## cadmium thioindate (#74)
r2SCANh results
computed band gap: 1.35 eV
measured: CdIn2S4 (thiospinel, Fd-3m): band gap = 2.3 eV (powder, UV-vis/NIR diffuse reflectance)

## AlSi$_2$C$_2$N (#156)
evGW0 results
computed band gap: 3.85 eV

## ScRhO$_3$ (#73)
r²SCAN results
computed band gap: 0.86 eV

## Cs$_2$CaCl$_4$ (#62)
HSE results
computed band gap: 6.06 eV

## Sn$_7$Ge$_{24}$MoSbTe$_{31}$ (#160)
HSE results
computed band gap: 0.12 eV

## GeSiO4 (P3121)
DD-r2SCANH with spin-orbit coupling results
computed band gap: 8.97 eV

## Be$_3$Rh$_2$I$_{12}$ (#177)
r²SCAN results
computed band gap: 1.69 eV

## Ca$_8$Cr$_7$NbO$_{32}$ (#23)
r2SCAN+U results
computed band gap: 0.10 eV

## arsenic(II) sulfide (#15)
evGW0 results
computed band gap: 3.12 eV
measured: As4S4 (α-realgar, P21/c): band gap = 2.4 eV

## Ti$_6$Hg$_2$PbC$_3$ (#194)
r²SCAN results
computed band gap: 0.00 eV

## KCuS (#62)
HSE results
computed band gap: 2.97 eV

## Mn$_3$Si$_2$O(PO$_4$)$_6$ (#163)
r2SCAN+U results
computed band gap: 2.20 eV

## Ag$_2$Pd$_2$O$_7$ (#227)
GGA-PBEsol results
computed band gap: 0.00 eV

## Na$_5$Sr$_5$Sm$_6$SbS$_{15}$ (#119)
HSE results
remark: 4f levels left out
computed band gap: 2.11 eV

## Ag$_{14}$Te (#129)
r2SCAN+rVV10 results
computed band gap: 0.00 eV

## LiAs$_4$S$_6$I (#162)
HSE06+D3 results
computed band gap: 2.38 eV

## ZrTiGeSi$_3$ (#5)
GGA-PBEsol results
computed band gap: 0.00 eV

## Ba$_{18}$Y$_{11}$IrMo$_6$O$_{54}$ (#2)
r²SCAN results
computed band gap: 0.91 eV

## BeZnSi2P4 (Pc)
HSE results
computed band gap: 2.03 eV

## HfV$_2$N$_3$ (#13)
r²SCAN results
computed band gap: 0.14 eV

## Sr2CdWO6 (P21/c)
r2SCAN+rVV10 results
computed band gap: 3.64 eV

## NaInTe$_2$ (#166)
r2SCAN+rVV10 results
computed band gap: 0.27 eV

## CdBeTe$_2$ (#92)
HSE results
computed band gap: 2.45 eV

## BaCa$_7$Mn$_{15}$BeP$_{16}$ (#156)
r²SCAN results
computed band gap: 0.45 eV